According to r²SCAN, Ag₂RuSc₃ in P4/mmm has a cell length a of 3.286 Å, a unit-cell parameter c of 10.37 Å, a density of 6.700 g/cc, a nearest-neighbor distance averaged over all atoms of 2.863 Å, a d_min(Ag–first shell) of 2.950 Å and a longest Ag bond length in the first coordination shell of 3.636 Å.
In experiments on BiAlO3 (R3c), a = 5.375, c = 13.391 Å (powder) and the density is 8.201 g/cm³ (perovskite, from unit-cell volume). According to r²SCAN, rhombohedral BiAlO3 in R3c has a cell length a of 5.372 Å, a unit-cell parameter c of 13.35 Å, a density of 8.476 g/cc, a nearest-neighbor distance averaged over all atoms of 1.956 Å, a d_min(O–first shell) of 1.873 Å and a longest O bond length in the first coordination shell of 1.980 Å.
According to r²SCAN, K3HCl2 in P-3m1 has a cell length a of 4.319 Å, a unit-cell parameter c of 10.63 Å, a density of 1.830 g/cc, a nearest-neighbor distance averaged over all atoms of 3.032 Å, a d_min(Cl–first shell) of 3.117 Å and a longest Cl bond length in the first coordination shell of 3.118 Å.
At the HSE level, Ga₂S₂Te in Cc (-1.5% uniaxial strain parallel to [100]) shows a cell length a of 11.46 Å, a cell parameter along the b axis of 7.122 Å, a unit-cell parameter c of 7.476 Å, a density of 4.211 g/cc, a longest S bond length in the first coordination shell of 2.359 Å and a mean transverse strain ε_trans of 0.263 %.
According to r²SCAN, SnZnSc₂O₆ in R3 has a cell length a of 5.305 Å, a unit-cell parameter c of 14.27 Å, a density of 5.300 g/cc and a nearest-neighbor distance averaged over all atoms of 2.035 Å.
According to r²SCAN, Pb2Hg4Se3S3 in P1 (+3% biaxial strain in the (001) plane) has a cell length a of 7.032 Å, a cell parameter along the b axis of 7.212 Å, a unit-cell parameter c of 7.917 Å, a density of 7.079 g/cc, a nearest-neighbor distance averaged over all atoms of 2.618 Å and a d_min(S–first shell) of 2.542 Å.
At the GGA-PBEsol level, FeRuPt2 in P4/mmm shows a cell length a of 2.668 Å, a unit-cell parameter c of 3.884 Å, a density of 16.43 g/cc, a nearest-neighbor distance averaged over all atoms of 2.668 Å, an average bond length from Fe to its 12 closest atoms of 2.695 Å and an average bond length from Ru to its 12 closest atoms of 2.695 Å.
At the r²SCAN level, PdFrH₂ in Cmcm shows a cell length a of 5.883 Å, a cell parameter along the b axis of 11.56 Å, a unit-cell parameter c of 5.456 Å, a density of 5.934 g/cc, a nearest-neighbor distance averaged over all atoms of 2.110 Å and an average bond length from Pd to its 4 closest atoms of 1.766 Å.
At the r²SCAN level, Au₂MgCa in C2/m shows a cell length a of 8.070 Å, a cell parameter along the b axis of 4.665 Å, a unit-cell parameter c of 5.403 Å, a density of 8.646 g/cc, a nearest-neighbor distance averaged over all atoms of 2.841 Å and an average bond length from Au to its 10 closest atoms of 2.991 Å.
According to r²SCAN, InAuI2 in C2/m (+1% uniaxial strain along [100]) has a cell length a of 10.76 Å, a cell parameter along the b axis of 6.162 Å, a unit-cell parameter c of 5.874 Å, a density of 5.829 g/cc, a nearest-neighbor distance averaged over all atoms of 2.684 Å and a d_min(Au–first shell) of 2.599 Å.
According to r²SCAN, RhCu2In in P4/mmm has a cell length a of 3.796 Å, a unit-cell parameter c of 3.936 Å, a density of 10.09 g/cc, a nearest-neighbor distance averaged over all atoms of 2.684 Å, a d_min(Cu–first shell) of 2.684 Å and a longest Cu bond length in the first coordination shell of 2.734 Å.
According to GGA-PBEsol, In₂MgBaGe in Imm2 has a cell length a of 4.726 Å, a cell parameter along the b axis of 4.739 Å, a unit-cell parameter c of 11.93 Å, a density of 5.767 g/cc and a nearest-neighbor distance averaged over all atoms of 2.938 Å.
According to r²SCAN, AuAsO₄ in I-4 has a cell length a of 6.045 Å, a unit-cell parameter c of 4.473 Å, a density of 6.825 g/cc and a nearest-neighbor distance averaged over all atoms of 1.760 Å.
At the GGA-PBEsol level, Zn₂BeO₃ in Imm2 shows a cell length a of 2.982 Å, a cell parameter along the b axis of 9.104 Å, a unit-cell parameter c of 4.372 Å, a density of 5.254 g/cc and a nearest-neighbor distance averaged over all atoms of 1.758 Å.
At the r²SCAN level, AuIn3As2Te2 in P-4m2 shows a cell length a of 4.423 Å, a unit-cell parameter c of 12.64 Å, a density of 6.355 g/cc, a nearest-neighbor distance averaged over all atoms of 2.686 Å, a d_min(In–first shell) of 2.662 Å and a longest In bond length in the first coordination shell of 2.824 Å.
According to r2SCAN+D3(BJ), MoW₃S₅Se₃ in P3m1 (+0.8% uniaxial strain parallel to [11-20]) has a cell length a of 3.218 Å, a unit-cell parameter c of 25.27 Å, a density of 7.620 g/cc, a nearest-neighbor distance averaged over all atoms of 2.434 Å, a d_min(Mo–first shell) of 2.409 Å and a longest Mo bond length in the first coordination shell of 2.417 Å.